First-principles data

r²SCAN gives a free-standing 2D crystal of WTaSe4 a WF of 5.45 eV.

PBE+D3(BJ) predicts that BiSbTe3 in #26 ((001) biaxial strain, ε = +1.6%) has a volume of 32.9 A^3/atom.

r²SCAN+D3(BJ) gives SnAuZnLi in #216 a volume of 17.0 A^3/atom.

MACE-MPA-0 (machine-learned potential) predicts that Pt6PbMgO8 in #200 (remark: without LO-TO splitting) has a highest-frequency Γ mode without LO–TO splitting of 526 1/cm.

PET-MAD-S 1.6 (machine-learned potential) gives Sb4Te2Se in #166 (remark: doubtful: it relaxed to a cell whose proportions differ from the given one's by over 8%; without LO-TO splitting) a highest-frequency Γ mode without LO–TO splitting of 180 1/cm.

PBE gives Al10NbTa in #149 ((0001) biaxial strain, ε = +0.75%) a volume of 16.5 A^3/atom.

PET-OMAD-S (machine-learned potential) gives VTa3C2N2 in #156 a volume of 10.4 A^3/atom.

PW91 gives thallium lead triiodide in #221 a m_e* of 0.16 m_0.

LDA gives Sn4Ge7Si in P3m1 (+0.8% biaxial strain in the (0001) plane) a N(E) within ~0.4 eV of E_F of 0.142 states/eV per atom and an average in-plane stress (tensile positive) of 1.066 GPa.

PET-OMAD-S (machine-learned potential) gives Sc3AlN4 in Cmmm (-1.6% biaxial strain in the (001) plane) a lowest zone-centre optic mode frequency (negative when imaginary) of 195.9 1/cm.

PBEsol gives Ni9PtFeMn in #38 (+1.5% uniaxial deformation along [100]) a volume of 11.1 A^3/atom.

PBEsol predicts that Al2NP in #160 has a lattice parameter along the a axis of 3.447 Å, a cell parameter along the c axis of 17.43 Å, a density of 2.747 g cm⁻³ and an avg. NN distance r_NN of 2.027 Å.

r²SCAN predicts that Ta6AlGeC4 in P-6m2 has a density of 12.98 g cm⁻³, an avg. NN distance r_NN of 2.294 Å, a lattice parameter along the a axis of 3.112 Å, a cell parameter along the c axis of 18.81 Å and a ⟨d⟩ from the Ge site to its 6 NNs of 2.755 Å.

PBE+D3(BJ) gives Zn2AgMg in #225 (at 8 gigapascals) a N(E) within ~0.2 eV of E_F of 0.207 states/eV per atom and a mean Fermi velocity ⟨v_F⟩ of 13.41 10⁵ m/s.

PBEsol gives Nb2Zr2SrBa3O12 in #107 a volume of 13.9 A^3/atom.

HSE06@PBE gives Al3YO6 in #12 ((001) biaxial strain, ε = -3.6%) a calculated smallest direct gap of 6.710 eV.

HSE06 gives TiCoLi2O4 in #1 (ordered P1 structure) (remark: not the ground state) a calculated band gap of 2.81 eV.

PET-OMat-S (machine-learned potential) predicts that Ga2In2SbAs3 in #6 has a Voigt–Reuss–Hill shear modulus of 27.53 GPa, a Young's modulus (Voigt–Reuss–Hill average) of 69.55 GPa, a ν_H of 0.263, a calculated Vickers hardness (empirical relation) of 4.157 GPa, a longitudinal wave speed c_L in a polycrystal of 4.033 km/s and an isotropic aggregate V_S of 2.286 km/s.

r²SCAN predicts that ScInN2 in Pmmm (remark: doubtful: it includes the strain energy of another functional's geometry) has an E_form of -1.06 eV/atom.

LDA predicts that hafnium(IV) silicate in #65 (at the lattice parameters of HfGeO4) has a static ε_r of 34.0. Measurements on unstrained HfSiO4 (I41/amd) find a static permittivity of 9.71 (powder, LCR meter at 1 MHz).

PBE gives BiFeI in #31 a N(E) within ~0.2 eV of E_F of 0.644 states/eV per atom, a DOS spin polarization near E_F of -46.17 % and a largest atomic spin magnetic moment of 1.926 μ_B.

MACE-MPA-0 (machine-learned potential) predicts that MgHg2ZnTe4 in Pmm2 has an E_form of -0.43 eV/atom.

PET-MAD-S 1.6 (machine-learned potential) gives tungsten diphosphide in #12 (-2.4% uniaxial deformation along [001]) a total energy per atom referenced to zero strain of 8.244 meV atom⁻¹ and a tension-positive uniaxial stress of -7.090 GPa.

HSE06@PBE gives a sheet of MoTe2 a calculated smallest direct gap of 1.556 eV.